Simulation summary

Calculations on rock-salt KCl (Fm-3m) with AM05 yield a computed VBM–CBM gap of 5.15 eV. In the lab, KCl (Fm-3m) shows a band gap of 8.5 eV.
With PBEsol, we obtain for MnFeCo2Ge2 (P21/c) (2 + 2 superlattice) a computed VBM–CBM gap of 0.00 eV.
With TPSSh, we obtain for calcium tungstate (CaWO4) (I4_1/a) a computed VBM–CBM gap of 5.08 eV.
With TM, we obtain for Au2CdSc4Tl (P4/mmm) (superlattice period 1 + 1) a computed VBM–CBM gap of 0.00 eV.
Calculations on CrTi2HfN4 (Cm) with HSE06 (remark: doubtful) yield a computed VBM–CBM gap of 0.00 eV.
Calculations on CoRuSc4 (I422) with HISS yield a computed VBM–CBM gap of 0.00 eV.
Calculations on ordered RuSi0.5Ge0.5 (Fm-3m) (superlattice period 1 + 1) with HSE06 yield a computed VBM–CBM gap of 0.00 eV. In the lab, RuSi0.5Ge0.5 (alloy, P213) shows a band gap of 0.2 eV (electrical transport).
Calculations on Co2GaGe (Fm-3m) with optPBE-vdW yield a computed VBM–CBM gap of 0.00 eV.
With PBE0, we obtain for ordered RbIn0.5Ga0.5AsH (P3m1) (superlattice period 3 + 3) a computed VBM–CBM gap of 1.82 eV.
With OFR2, we obtain for CGaLaScY (Pmmm) (superlattice period 1 + 1) a computed VBM–CBM gap of 0.00 eV.
Calculations on zircon lutetium orthovanadate with HSE06 yield a computed VBM–CBM gap of 4.44 eV. In experiments on it, the band gap is 3.8 eV (single crystal).
With r2SCAN, we obtain for MnTa2V (P4/mmm) a computed VBM–CBM gap of 0.00 eV.
Calculations on BaPtGaSnGe (Aem2) (1 + 1 superlattice) with HSE06 yield a computed VBM–CBM gap of 0.00 eV.
Calculations on B3Nb2 (Cmcm) with optPBE-vdW yield a computed VBM–CBM gap of 0.00 eV.
With HSE06, we obtain for ordered GeSe0.25S0.25Te0.5 (Pm) (superlattice period 1 + 1) (remark: doubtful: the cells may differ in a second way, such as a distortion that only some of them made, so their differences needn't come from the stated change) a computed VBM–CBM gap of 0.36 eV.
Calculations on ordered ScFeSi0.75Ge0.25 (Pm) with PBEsol+DMFT yield a computed VBM–CBM gap of 0.00 eV.
With HSE06@PBE, we obtain for ZrSnSe4 (I-4) a computed VBM–CBM gap of 1.69 eV.
With HISS, we obtain for CoCu3 (I4/mmm) a computed VBM–CBM gap of 0.00 eV.
Calculations on Bi2InSr (P4/mmm) with HISS+SOC yield a computed VBM–CBM gap of 0.00 eV.
Calculations on AsHfMn2P (P4/mmm) (superlattice period 1 + 1) with vdW-DF-cx yield a computed VBM–CBM gap of 0.00 eV.
Calculations on HfNTiZr (Cm) (superlattice period 1 + 1) with PBEsol yield a computed VBM–CBM gap of 0.00 eV.
Calculations on NiPtSi (P4/nmm) with N12-SX yield a computed VBM–CBM gap of 0.00 eV. As measured, NiPtSi (P-62m) has a band gap of 0 eV (metallic, no gap).
Calculations on AlBeGaTe4 (I-4) (superlattice period 1 + 1) with HSE06 yield a computed VBM–CBM gap of 1.62 eV.
With rev-vdW-DF2, we obtain for TiPt2Se3S3 (R-3) (2 + 2 superlattice) a computed VBM–CBM gap of 0.53 eV.